Simulation summary

MACE-MPA-0 (machine-learned potential) run on hexagonal PbLa3As3S (P-6m2) finished: atomic volume = 33.4 Å^3/atom
DFT (LDA) run on cubic caesium silver indium chloride finished: computed VBM–CBM gap = 0.69 eV
DFT (LDA) run on trigonal ScGe2SbS5 (P3m1) finished: computed smallest direct gap = 0.719 eV
DFT-PBE run on LiNbO2 (P63/mmc), -0.5% biaxial strain in the (0001) plane finished: strain energy Es = 0.944 meV per atom, average in-plane stress (σxx + σyy)/2 (tensile > 0) = -2.626 GPa
DFT-r2SCAN run on ThReB4 (Cmmm) finished: lattice parameter a = 7.479 Å, b = 9.571 Å, lattice parameter c = 3.738 Å, crystallographic density Dx = 11.45 g cm⁻³, mean NN distance = 2.029 Å, distance from rhenium to the closest atom in its first coordination shell = 2.338 Å
DFT-PBE run on orthorhombic W2IrCu (Pmm2), lattice fixed to that of W2IrPt finished: density of states within about 0.2 eV of the Fermi energy = 0.690 states/eV per atom, Fermi velocity averaged over the Fermi surface = 3.862 10⁵ m/s, unscreened plasma energy averaged over polarisation directions = 4.682 eV, orientation-averaged ρλ product = 10.31 10⁻¹⁶ Ω m²
HSE06@PBE run on GaAl2N3 (Cm), -1.2% uniaxial strain along [100] finished: computed smallest direct gap = 4.511 eV [experiment: GaAl2N3 (alloy, P63mc): band gap 4.87 eV (film, optical transmittance and reflectance)]
SCAN run on Mg2YCAs (P4mm) finished: atomic volume = 18.6 Å^3/atom
DFT-PBEsol run on tetragonal ErCoCuB2 (I-4m2) finished: lattice parameter a = 3.536 Å, lattice parameter c = 8.779 Å, crystallographic density Dx = 9.419 g cm⁻³, mean NN distance = 2.160 Å
DFT-PBE run on Na2Sn2O5 (P4/mmm) (remark: doubtful: the cell is unstable against strain in DFT) finished: C11 = 65.99 GPa, C12 = 238.9 GPa, C13 = 38.53 GPa, C33 = 106.0 GPa, C44 = 18.37 GPa
DFT-PBEsol run on monoclinic CoNiCu (C2), biaxially strained by -4.5% in the (010) plane, cell otherwise fixed (remark: doubtful) finished: strain energy Es = 76.80 meV per atom
rev-vdW-DF2 run on monoclinic Sn2Ge2Se3Te (Pm), +1.6% [010] uniaxial strain, lateral dimensions fixed finished: mean NN distance = 2.708 Å, distance from tin to the closest atom in its first coordination shell = 2.787 Å, longest Sn bond length in the first coordination shell = 3.515 Å
GW (G0W0 from PBE) run on cinnabar (mercury(II) sulfide) finished: computed smallest direct gap = 2.014 eV [experiment: band gap 2.0 eV]
DFT-PBEsol run on InBN2 (P3m1) finished: mh* (harmonic average over directions) = 0.379 m0
DFT-PBEsol run on Pt2Si (I4/mmm), +2.4% biaxial strain in the (110) plane finished: computed VBM–CBM gap = 0.00 eV
DFT-r2SCAN run on orthorhombic Co2Ni3Si10 (Immm), -3% [100] uniaxial strain finished: strain energy Es = 8.514 meV per atom, uniaxial stress (tension positive) = -7.208 GPa
DFT (LDA) run on monoclinic LiAg2 (P2/m) finished: lowest optical-branch frequency at the BZ center (negative for an imaginary mode) = 53.09 cm⁻¹
DFT-PBE run on tetragonal Ba2PbSn3O9 (P4/mmm), +3% [100] uniaxial strain finished: average electron effective mass = 0.18 m0
PBE+D3(BJ) run on hexagonal AlB2As3 (P-6m2) finished: atomic volume = 17.5 Å^3/atom
PET-OMAD-S (machine-learned potential) run on hexagonal NaSnP (P6_3mc), +2% equibiaxial strain in (10-10) finished: strain energy Es = 3.852 meV per atom, average in-plane stress (σxx + σyy)/2 (tensile > 0) = 1.192 GPa
MS2 run on zinc-blende SiGe (F-43m) finished: atomic volume = 21.4 Å^3/atom
DFT-HSE06 run on orthorhombic W2MoSi6 (C222) finished: computed VBM–CBM gap = 0.34 eV
DFT-PBE run on monoclinic Co3Bi2P2 (C2/m) finished: formation energy from the elements = -0.06 eV/atom
revPBE run on Sr2BiNbO6 (P4/mmm) finished: density of states within about 0.2 eV of the Fermi energy = 0.130 states/eV per atom
rSCAN run on trigonal elemental selenium (P3_221), +3% [11-20] uniaxial strain finished: computed VBM–CBM gap = 0.76 eV [experiment: unstrained Se (hexagonal selenium, P3121): band gap 1.8 eV (quoted experimental value)]
PBE+D3(BJ)-ATM run on Au3NbSe4 (P-43m) finished: formation energy from the elements = -0.25 eV/atom
DFT (LDA) run on Ru3Co2Ga5 (R-3m), +3% biaxial strain in the (0001) plane, other dimensions held (remark: doubtful) finished: density of states within about 0.2 eV of the Fermi energy = 0.667 states/eV per atom
DFT-PBEsol run on hexagonal GeZrN2 (P-6m2) finished: formation energy from the elements = -0.45 eV/atom
DFT-PBEsol run on tetragonal MgPd5P (P4/mmm) (remark: doubtful) finished: density of states within about 0.2 eV of the Fermi energy = 0.315 states/eV per atom
DFT-r2SCAN run on orthorhombic ZrSnS4 (Cmmm) finished: crystallographic density Dx = 4.027 g cm⁻³, mean NN distance = 2.520 Å, lattice parameter a = 8.572 Å, b = 8.680 Å, lattice parameter c = 3.749 Å, average distance from the S site to its 3 nearest neighbors = 2.556 Å
DFT-r2SCAN run on tetragonal KTiO3 (P4mm) finished: atomic volume = 14.9 Å^3/atom
vdW-DF-C09 run on tetragonal P2Pd (I4/mmm) finished: density of states within about 0.2 eV of the Fermi energy = 0.517 states/eV per atom, Fermi velocity averaged over the Fermi surface = 5.357 10⁵ m/s